Formula, Space group, System, Theory, Remark, Result, measured
tetragonal AISe (110), -, 12.9 Å slab, PBEsol+D3(BJ)-ATM, -, ionization potential 5.53 eV, -
orthorhombic GeS, Pnma, "sheet, 2 layers", DFT (PBEsol), -, computed smallest direct gap 1.427 eV, "bulk GeS (Pnma): smallest direct gap 1.7 eV (single crystal, 20 K, photoreflectance)"
ordered InP0.25Sb0.75, Pmm2, "neutral Sb vacancy defect (Vac_{Sb}) (site 2 of 2), 32 atoms per supercell, pure elements as reference", PET-OMat-S (machine-learned potential), -, defect formation energy 1.87 eV, -
Ge4Si, C2/m, "(100) surface, 11.5 Å film, hydrogen-capped", HSE06@PBE, -, ionization potential 4.91 eV, -
LiBiO3, R-3c, "(11-20) surface, 8.2 Å film", PET-MAD-S 1.6 (machine-learned potential), -, surface energy 1.23 J/m², -
IrCoSi2 (100), P21, 9.2 Å slab, DFT-LDA, doubtful: it includes the strain energy of another functional's geometry, surface energy 2.84 J/m², -
cubic SrTiO3, Pm-3m, "Sb substituting for Ti, 1 in 7", DFT (r2SCAN), doubtful: two programs disagree under PBEsol, substitution energy 6.40 eV, -
ordered Ba0.5Sr0.5F2, R-3m, -, DFT (PBEsol), -, mean electron mass 0.50 electron masses, -
epsilon-gallium monoselenide, -, "freestanding sheet, 2-layer slab", MS2, -, electron affinity 3.73 eV, GaSe (phase not stated): electron affinity 3.35 eV
ordered Mg0.5Cd0.5O, P4/mmm, -, rSCAN, -, elastic Debye temperature 522.0 K, -
CuAu-ordered GaP0.5As0.5, P-4m2, -, HSE06@PBE, -, computed widest gap near the Fermi level 1.873 eV; computed gap between filled and empty levels 1.873 eV, "GaP0.5As0.5 (alloy, F-43m): band gap 2.0 eV (300 K)"
ordered Hf0.5Zr0.5O2, I41/a, -, DFT (r2SCAN), doubtful: it includes the strain energy of another functional's geometry, energy of formation -3.81 eV per atom, -
B20 NiSi, P213, "Pt substituting for Ni, 1 in 16", DFT (PBE), -, density of states within about 0.4 eV of the Fermi level 0.376 states/eV per atom, -
Bi2Te3 (dibismuth tritelluride), R-3m, "freestanding sheet, 1 ML", PBEsol+D3(BJ), -, ionization potential 5.33 eV, Bi2Te3 (R-3m): ionisation energy 5.3 eV (photoemission threshold)
YBr (yttrium monobromide), P-3m1, -, DFT-LDA, doubtful: it includes the strain energy of another functional's geometry, energy of formation -1.43 eV per atom, -
AgCuO2 (010), C2/m, 4.2 Å slab, DFT-LDA, -, density of states within about 0.2 eV of the Fermi level 1.145 states/eV per atom, -